Computed values

| crystal | symmetry | case | expt. | functional | remark | result |
|---|---|---|---|---|---|---|
| Au9NiPt2 | C2/m | biaxial ε∥ = +3%, (001) plane | - | r2SCAN meta-GGA | - | lattice constant a 5.107 Å; lattice constant b 8.841 Å; lattice constant c 9.160 Å; density 18.16 g/cm³; mean distance to the nearest neighbour 2.774 Å; shortest distance from Ni to its first shell of neighbours 2.729 Å |
| B2BaGeO6 | R-3 | - | - | DFT (PBEsol) | - | shear modulus (Hill average) 49.35 GPa; Young's modulus (Hill average) 130.1 GPa; elastic constant C11 270.1 GPa; elastic constant C12 80.00 GPa; elastic constant C13 85.14 GPa |
| B2 RuTi | - | - | volume = 14.47 Å³/atom (diffraction) | MACE-MPA-0 (machine-learned potential) | - | volume 14.6 Å³/atom |
| Se4Sn3Sr | Cmmm | - | - | r2SCAN meta-GGA | - | formation energy -0.87 eV/atom |
| LaPdPt4 | F-43m | - | - | r2SCAN meta-GGA | - | density of states within about 0.2 eV of the Fermi level 0.501 states/eV per atom; Drude plasma energy (mean over directions) 3.844 eV; resistivity times mean free path, ρλ (mean over directions) 18.86 10⁻¹⁶ Ω m² |
| Ge2TaTi2V | P-4m2 | - | - | PET-MAD-S 1.6 (machine-learned potential) | without LO-TO splitting | highest zone-center phonon 287 cm-1 |
| Mg3Cu2Ag3 | P-62m | - | - | SevenNet-0 (machine-learned potential) | without LO-TO splitting | highest zone-center phonon 255 cm-1 |
| Al3InN5Sc | R3m | - | - | HSE06 hybrid DFT | - | calculated band gap 2.66 eV |
| HKSe | R3m | - | - | DFT (PBEsol) | - | static dielectric constant 6.2 |
| Hf4TaW3Si4 | I-42m | -2.25% biaxial strain in the (001) plane, other dimensions held | - | HISS | doubtful | density of states within about 0.4 eV of the Fermi level 0.329 states/eV per atom |
| Al2AsIn2P3 | R3m | fixed In2Ga2P3As cell | - | DFT (PBEsol) | without LO-TO splitting | highest zone-center phonon 433 cm-1 |
| F6NiPt | R-3 | - | - | PBEsol+DMFT | - | largest lasting moment of a d shell in the paramagnet 1.916 μB; largest instantaneous moment of a d shell 1.940 μB |
| Ba2ReH7 | Cm | - | - | DFT (PBEsol) | - | formation energy -0.46 eV/atom |
| AuCa2Sb | Fm-3m | - | - | DFT-LDA | - | calculated smallest direct gap 0.179 eV |
| BrCd2ClF4Rb2 | I4mm | - | - | r2SCAN meta-GGA | - | lowest optical phonon at the zone centre (negative if imaginary) 58.33 cm⁻¹; mean electronic relative permittivity 2.442; long-wavelength refractive index (mean over directions) 1.562; birefringence (extraordinary less ordinary index) 0.054 |
| Co4Ge6MoW | I4/mmm | - | - | DFT (PBEsol) | - | volume 12.9 Å³/atom |